First-principles data

Calculations on triclinic In₂YKI₅Cl in P1, no. 1 with TASK yield a calculated smallest direct gap of 3.997 eV.
Calculations on cubic AlGaCuNi in F-43m, no. 216 with HSE12s yield a density of states within about 0.2 eV of the Fermi level of 0.171 states/eV per atom and a mean Fermi velocity of 14.13 10⁵ m/s.
With DFT-r2SCAN, we obtain for monoclinic Ni₂FeS₄ in C2/m, no. 12 (remark: doubtful) a volume of 15 Å³/atom. Experiment gives Ni2FeS4 (Fd-3m) a volume of 15.14 Å³/atom (diffraction).
Calculations on CsAgC2 in P4/mmm with r²SCAN+SOC yield a volume of 30 Å³/atom.
Calculations on Li3AgI4 in I-42m with DFT-HSE06 yield a calculated band gap of 4.5 eV.
With DFT-PBEsol, we obtain for cubic C in Fd-3m, no. 227 (biaxially strained by +3% in the (110) plane, cell otherwise fixed) (remark: without LO-TO splitting) a highest zone-center phonon frequency of 1273 cm-1. In the lab, unstrained C (diamond, Fd-3m) shows a highest zone-centre phonon of 1332 cm⁻¹ (single crystal, T2g, Raman).
With SOGGA, we obtain for rhombohedral ordered In₀.₂₅Ga₀.₇₅P₀.₅Sb₀.₅ in R3m, no. 160 a bulk modulus of 61 GPa.
With optB88-vdW, we obtain for trigonal ZrIn₂F₆ in P-3m1, no. 164 an elastic constant C13 of 23.16 GPa, an elastic constant C33 of 42.04 GPa, an elastic constant C44 of 14.65 GPa, a Poisson's ratio (Hill average) of 0.364, a longitudinal speed of sound in a polycrystal of 3.071 km/s and a transverse speed of sound in a polycrystal of 1.421 km/s.
Calculations on Ba2Eu2InGa3Al4 in I4mm with PET-OMat-S (machine-learned potential) yield an elastic constant C44 of 16.54 GPa, a Poisson's ratio (Hill average) of 0.233, a longitudinal speed of sound in a polycrystal of 3.397 km/s, a transverse speed of sound in a polycrystal of 2.005 km/s and an elastic Debye temperature of 219.1 K.
With HISS, we obtain for tetragonal Mn₂Sr₂OTe₂F₂ in I4/mmm, no. 139 a calculated band gap of 3.0 eV.
With WC, we obtain for tetragonal Cu₂PbO₂ in I4₁/amd, no. 141 a volume of 15 Å³/atom. In experiments on Cu2PbO2 (C2/c), the volume is 15.08 Å³/atom (diffraction).
With DFT-r2SCAN, we obtain for monoclinic ordered Cs₀.₄Na₀.₆H in C2/m, no. 12 (remark: doubtful) a mean electron effective mass of 0.55 m_e.
Calculations on trigonal ScAcTeO₆ in P312, no. 149 with DFT-HSE06 yield a lattice constant a of 5.361 Å, a lattice constant c of 5.304 Å, a density of 6.233 g/cm³, a mean distance to the nearest neighbour of 2.011 Å, a shortest distance from Ac to its first shell of neighbours of 2.543 Å and a longest distance from Ac to its first shell of neighbours of 2.543 Å.
With DFT-HSE06, we obtain for orthorhombic VLiMgO₄ in Cmcm, no. 63 (5 GPa) a calculated band gap of 5.2 eV. Measurements on VLiMgO4 (Cmcm) at ambient pressure find a band gap of 3.43 eV (powder, UV-Vis diffuse reflectance).
Calculations on monoclinic BClBrI in P2₁/m, no. 11 with DFT (LDA) yield a lowest optical phonon at the zone centre (negative if imaginary) of 25.43 cm⁻¹.
Calculations on bismuthinite (Bi2S3) in Pnma with r²SCAN+D3(BJ) yield a density of 6.823 g/cm³, a mean distance to the nearest neighbour of 2.654 Å, a lattice constant a of 11.36 Å, a lattice constant b of 3.982 Å, a lattice constant c of 11.07 Å and a mean distance from the Bi site to its first shell of neighbours of 2.756 Å. Measurements on it find a density of 6.78 g/cm³ (bismuthinite) and a = 11.269, b = 3.972, c = 11.129 Å (diffraction, on the paper's own axes).